CaMgMo<sub>2</sub>N<sub>6</sub> (No. 1) (+2% biaxial strain in the (010) plane, other dimensions held) was studied in r²SCAN, where its ⟨d<sub>NN</sub>⟩ equals 1.830 angstrom, its shortest center-to-vertex distance in the Ca coordination polyhedron equals 2.415 angstrom and its largest Ca–ligand distance in the first coordination shell equals 2.629 angstrom. Within PET-OMat-S (machine-learned potential), Nb<sub>5</sub>MnAu<sub>4</sub> (No. 123) is found to have a bulk modulus B of 177 GPa. Zr<sub>4</sub>Ta<sub>4</sub>TeSe<sub>3</sub> (No. 107) was studied in r2SCAN+D3(BJ) (remark: doubtful), where its elastic stiffness constant C<sub>12</sub> equals 27.86 GPa. Ti<sub>2</sub>RuGe<sub>2</sub> (No. 127) was studied in PET-OMat-S (machine-learned potential), where its isotropic shear modulus μ (Hill approximation) equals 74.73 GPa, its E<sub>Hill</sub> equals 192.0 GPa, its elastic stiffness constant C<sub>11</sub> equals 277.7 GPa, its elastic stiffness constant C<sub>12</sub> equals 139.7 GPa, its elastic stiffness constant C<sub>13</sub> equals 109.0 GPa and its elastic stiffness constant C<sub>33</sub> equals 151.3 GPa. Within CHGNet 0.3.0+D3(BJ) (machine-learned potential), inverse perovskite Sr<sub>3</sub>GeO (No. 62) is found to have a volume per atom of 25.5 Å3/atom. Experimentally, it has a volume of 25.73 Å³/atom (diffraction). Within WC, Ta5Mn4Fe (P4/mmm) is found to have a density of states within about 0.2 eV of the Fermi energy of 0.415 states/eV per atom, a spin polarisation near the Fermi level of 40.80 % and a largest on-site spin moment of 0.903 μB. MgAu<sub>5</sub>Ag<sub>2</sub> (No. 139) (+0.75% biaxial strain in the (100) plane) was studied in EAM (force field), where its volume per atom equals 17.2 Å3/atom. Within HSE06+D3, CH<sub>7</sub>N<sub>7</sub>O<sub>4</sub> (No. 7) (-0.75% biaxial strain in the (001) plane) is found to have a volume per atom of 9.1 Å3/atom. Experimentally, unstrained CH7N7O4 (Pc) has a volume of 9.59 Å³/atom (293 K, diffraction).